Calculated properties

Task: estimate the r2SCAN result for Y3TaS7 (Cmcm).
Answer: density 4.377 g/cm³, average nearest-neighbor distance 2.545 Å, cell length a 8.868 Å, b lattice parameter 12.64 Å, c-axis lattice parameter 9.100 Å and first-shell ⟨d⟩ at the S site 2.615 Å

Q: What does DD-RSH-CAM+SOC give for tetragonal YNbO4 (I41/a) (-0.75% uniaxial strain along [001])?
A: The theoretical minimum direct band gap is 6.938 eV.
When unstrained YNbO4 (C2/c) is measured, the band gap is 4.1 eV (powder, absorption edge and luminescence excitation).

Task: estimate the RPA@r²SCAN result for Hf2MnAu (P4/mmm, #123).
Answer: E_f -0.3 eV/atom

Q: What does PET-OMat-S (machine-learned potential) give for Sn4Ge2SeTe5 (P3m1, #156)?
A: The lowest q = 0 optical phonon frequency ν_opt (minus sign if imaginary) is 21.63 cm-1.

Task: estimate the evGW@r²SCAN result for wurtzite InAs.
Answer: theoretical VBM–CBM gap 0.3 eV
Measurements on InAs (wurtzite, P63mc) find a band gap of 0.48 eV (nanostructure, 10 K, polarized photocurrent spectroscopy).

Task: estimate the PBEsol+D3 result for chalcopyrite CuGaTe2.
Answer: volume per atom 27 Å^3/atom

Task: estimate the RPA@r²SCAN result for Ti2Se (P6_3/mmc, #194).
Answer: E_f -0.8 eV/atom

Q: What does r²SCAN+SOC give for TiAuB (Cmcm, #63)?
A: The E_f is -0.7 eV/atom.

Q: What does MS0 give for Co4Ni (Immm, #71) (under biaxial strain of -1.2% in the (100) plane)?
A: The magnetic moment per atom is 1.6 Bohr magnetons per atom.

Task: estimate the PBEsol result for Zn3ScS4 (Cmmm).
Answer: E_f -0.9 eV/atom

Q: What does HSE03 give for Cu2SnS2Se (Cmc2_1, #36)?
A: The theoretical VBM–CBM gap is 0.4 eV.

Q: What does LDA give for Rb2CdF6 (Fm-3m)?
A: The lowest q = 0 optical phonon frequency ν_opt (minus sign if imaginary) is 96.89 cm-1.